Simulation summary

## GaSc2YN4 [R-3m], R-3m ordering, 20% unlike pairs
SCAN results
calculated band gap: 0.9 eV

## Sc2BiAlO6 [R32]
GGA-PBE results
heat of formation: -2.6 eV/atom

## HfTaN2 [P3m1]
r²SCAN results
volume: 14 Å³ per atom

## Al5Sb4Bi [R3m]
GGA-PBE results
electron effective mass m*: 0.05 m0

## trigonal elemental selenium [P3121], [11-20] axis strained uniaxially by +2%
LDA results
remark: doubtful: it relaxed to a cell whose proportions differ from the given one's by over 8%
volume: 23 Å³ per atom
measured: unstrained Se (P3121): volume 26.10 Å³/atom (diffraction)

## tetragonal potassium metaniobate, +1.5% (001) biaxial strain
GGA-PBE results
calculated minimum vertical band gap: 2.303 eV

## iron palladium (FePd) [C2/m]
PET-OMat-S (machine-learned potential) results
heat of formation: 0.0 eV/atom

## tetragonal barium dioxide [I4/mmm], [110] axis strained uniaxially by +1.5%
GGA-PBEsol results
remark: doubtful
directionally averaged hole effective mass (harmonic mean): 3.003 m0

## HfZrVTe6 [P3m1], +4.5% uniaxial strain along [1-100], other dimensions held
PBE+D3(BJ) results
remark: doubtful
E_strain: 11.12 meV per atom

## CoEuO2 [Pbam]
PBE+U results
cell parameter a: 5.611 Å
b-axis lattice constant: 11.61 Å
lattice parameter c: 3.408 Å

## SnCs2BrI5 [I4mm]
PET-MAD-S 1.6 (machine-learned potential) results
remark: without LO-TO splitting
highest optical phonon frequency at Γ: 183 1/cm

## Ti2SnPb3O9 [P4/mmm]
GGA-PBE results
electron effective mass m*: 0.72 m0

## Nb2AlScO8 [C222], +3.6% (010) biaxial strain
r²SCAN results
volume: 13 Å³ per atom

## TiRu [Pm-3m], in the unit cell of RuAl
GGA-PBEsol results
remark: without LO-TO splitting
highest optical phonon frequency at Γ: 267 1/cm

## Sr2ZrSnO6 [Fm-3m]
HSE06 results
calculated minimum vertical band gap: 5.859 eV

## ordered Tl2CTe0.5Se0.25S0.25 [R3m], +1% (11-20) biaxial strain
GGA-PBEsol results
E_strain: 1.149 meV per atom
mean in-plane stress (negative in compression): 0.754 GPa

## BiSbSe2Te [R3m]
GW (G0W0@PBE) results
calculated band gap: 0.6 eV
measured: BiSbSe2Te (tetradymite solid solution, R-3m): band gap 0.3 eV (77 K, scanning tunneling spectroscopy)

## PbZn2SeTe2 [Imm2]
r²SCAN results
remark: doubtful
directionally averaged hole effective mass (harmonic mean): 0.442 m0

## TaSiC2 [P3m1], +1.5% (0001) biaxial strain
LDA results
remark: doubtful
average DOS within approximately ±0.4 eV of the Fermi level: 0.179 states/eV per atom

## WMoS2Te2 [P3m1], +4.5% biaxial strain in the (0001) plane
PBE+D3(BJ) results
lowest ω_opt(Γ) (< 0 if imaginary): 28.13 1/cm

## CaFCl [P4/nmm], +0.75% (001) biaxial strain
PBEsol0 results
calculated minimum vertical band gap: 7.815 eV

## SnSi5Ge6 [Pm], +1.6% uniaxial strain along [100]
GFN1-xTB (tight binding) results
E_strain: 1.780 meV per atom
uniaxial stress (tension positive): 1.503 GPa

## PbSnSSe [Pmm2]
GGA-PBE results
volume: 28 Å³ per atom

## TiSnBa2O6 [P4/mmm], +1% (110) biaxial strain
GGA-PBE results
ε_zz (z normal to the (110) plane): -0.564 %